First-principles data

NaCl-type SnTe by r2SCAN -> G_iso 31.0 GPa, polycrystalline Young's modulus E 75.3 GPa, aggregate Poisson's ratio 0.215, C11 127 GPa, C12 2.8 GPa, C13 2.8 GPa; vs observed: shear modulus = 20.8 GPa (isotropic average of measured elastic constants), Young's modulus = 51.2 GPa (ultrasonic pulse echo), Poisson's ratio = 0.3 (ultrasonic pulse echo), C11 = 112.5 GPa (298 K), C12 = 2.1 GPa (298 K)
rock-salt SrSe in Fm-3m by optB86b-vdW -> G_iso 29.3 GPa, polycrystalline Young's modulus E 72.1 GPa, aggregate Poisson's ratio 0.232, C11 107 GPa, C12 13.7 GPa, C13 13.7 GPa
calcite-type FeCO₃ by PBE -> G_iso 41.6 GPa, polycrystalline Young's modulus E 110 GPa, aggregate Poisson's ratio 0.329, C11 205 GPa, C12 99.3 GPa, C13 67.9 GPa; vs observed: shear modulus = 51 GPa (siderite, isotropic polycrystalline average), Poisson's ratio = 0.32 (siderite, isotropic polycrystalline average), C11 = 229 GPa (by Brillouin spectroscopy), C12 = 112 GPa (by Brillouin spectroscopy), C13 = 75 GPa (by Brillouin spectroscopy); FeCO3 (siderite, R-3c): Young's modulus = 125 GPa (film, 298 K, average, polycrystalline corrosion scale grown on carbon steel, Vickers micro-indentation)